{"formula": "MgSb2O6", "sg": "P-31m", "xc": "PBEsol", "formation energy per atom [eV/atom]": -1.83, "expt.": "MgSb2O6 (P42/mnm): formation enthalpy = -1733 kJ/mol (at 298 K, from the Gibbs energy and entropy)"}
{"formula": "Cu4In3Bi", "sg": "C2/c", "xc": "r2SCAN", "average volume per atom [Å³ per atom]": 19.1}
{"formula": "In3Se2S", "sg": "P3m1", "xc": "MACE-MPA-0+D3(BJ) (machine-learned potential)", "elastic modulus C44 [GPa]": 9.48, "isotropic Poisson ratio (VRH)": 0.264}
{"formula": "LuNbSe4", "sg": "C2/c", "case": "under biaxial strain of +1% in the (001) plane, other dimensions fixed", "xc": "PBEsol", "N(E) within ~0.4 eV of EF [states/eV per atom]": 0.178, "strain energy [meV per atom]": 1.836, "mean in-plane stress σ∥ (positive = tensile) [GPa]": 1.343}
{"formula": "IrNiCu2", "sg": "C2/m", "case": "-2% equibiaxial strain in (100)", "xc": "r2SCAN", "N(E) within ~0.2 eV of EF [states/eV per atom]": 0.804, "⟨vF⟩ [10⁵ m/s]": 3.357, "mean in-plane stress σ∥ (positive = tensile) [GPa]": -10.65}
{"formula": "Mg2Pt2ZnIn", "sg": "P-4m2", "case": "under an applied pressure of 4 GPa", "xc": "r²SCAN+D3(BJ)-ATM", "N(E) within ~0.2 eV of EF [states/eV per atom]": 0.387}
{"formula": "Mn2Se3", "sg": "R-3c", "xc": "r2SCAN", "magnetization M [μB per atom]": 0.00}
{"formula": "KLaZr2O6", "sg": "C2/m", "xc": "PBEsol", "electron effective mass m* [m_e]": 0.59}